Calculated properties

formula	space group	case	experiment	functional	remark	highest Γ-point phonon frequency [cm^-1]
CdZnS2	P3m1	-	-	AM05	without LO-TO splitting	321
AuNa	#227	-	-	PET-OMat-S (machine-learned potential)	without LO-TO splitting	189
PtMn	#221	-	-	DFT-r2SCAN	not the ground state; without LO-TO splitting	204
Al$_2$InSb$_3$	#156	+1% [0001] uniaxial strain	-	SevenNet-l3i5 (machine-learned potential)	without LO-TO splitting	265
B2 AlRu	#221	(001) in-plane biaxial strain of +2%, no out-of-plane cell relaxation	-	MACE-MPA-0 (machine-learned potential)	without LO-TO splitting	262
Li2BC2	I4/mmm	-	-	SevenNet-l3i5 (machine-learned potential)	without LO-TO splitting	1142
AlGa$_2$As$_3$	#156	-	-	PBE+D3(BJ)	without LO-TO splitting	370
wurtzite SiGe	#186	-	Si0.5Ge0.5 (diamond-type random alloy, Fd-3m): highest zone-centre phonon = 490 cm⁻¹ (film, 300 K, Raman scattering)	DFT-PBE	without LO-TO splitting	395
Na4H3F	P4/mmm	+2.25% shear strain between [110] and [001]	-	SevenNet-l3i5 (machine-learned potential)	without LO-TO splitting	940
NbFeSb	F-43m	-	-	DFT-PBEsol	without LO-TO splitting	270
MnCr$_2$AuO$_4$	#12	-	-	MACE-MPA-0 (machine-learned potential)	without LO-TO splitting	536
GaInCu$_2$O$_4$	#12	under 5 GPa pressure	-	DFT-PBEsol	without LO-TO splitting	707
InZnAg$_6$	#123	-	-	PET-MAD-S 1.6 (machine-learned potential)	without LO-TO splitting	157
WTaCN	#160	-	-	PET-MAD-S 1.6 (machine-learned potential)	without LO-TO splitting	726
cerussite (PbCO$_3$)	#62	-	highest zone-centre phonon = 1477 cm⁻¹ (298 K, Raman spectroscopy)	DFT-PBEsol	without LO-TO splitting	1476
Na2TaNbO6	P4/mmm	-	-	DFT-PBE	without LO-TO splitting	896